| Formula | Space group | Theory | Remark | Result | expt. |
|---|---|---|---|---|---|
| B₄PAsSb₂ | R3m, no. 160 | PET-OMAD-S+D3(BJ) (machine-learned potential) | - | GH 86.50 GPa; Young's modulus (Voigt–Reuss–Hill average) 211.3 GPa; C11 246.1 GPa; C12 67.78 GPa; C13 60.32 GPa; C33 270.3 GPa | - |
| BaYZn | P4/mmm, no. 123 | PET-MAD-S 1.6 (machine-learned potential) | - | GH 18.36 GPa; Young's modulus (Voigt–Reuss–Hill average) 45.64 GPa; C11 51.00 GPa; C12 17.22 GPa; C13 18.59 GPa; C33 56.30 GPa | - |
| Cu2HgSiS2Se2 | Fmm2 | DFT-PBEsol | - | mh* (harmonic average over directions) 0.410 m_0; GH 26.94 GPa; Young's modulus (Voigt–Reuss–Hill average) 72.23 GPa; isotropic Poisson ratio (VRH) 0.341; polycrystalline longitudinal elastic wave velocity vl 4.349 km s⁻¹ | - |
| Rh₃CuAl₂ | P4/mmm, no. 123 | HSEsol+SOC | - | volume 12.7 Å3/atom | - |
| ordered Rb₀.₅Li₀.₅Br | Immm, no. 71 | r²SCAN+SOC | - | volume 31.5 Å3/atom | Rb0.5Li0.5Br (Cmcm): volume = 31.56 Å³/atom (diffraction) |
| Sr₄S₂BrCl₃ | Cm, no. 8 | DFT-PBEsol | without LO-TO splitting | highest phonon wavenumber at q = 0 (without LO–TO splitting) 230 cm⁻¹ | - |
| ordered AlAs₀.₆Sb₀.₄ | R3m, no. 160 | DFT (LDA) | - | calculated bandgap 0.54 eV | - |
| Cs₄BeBi₂ | R3̄m, no. 166 | DFT-r2SCAN | - | electron effective mass m* 0.27 m_0 | - |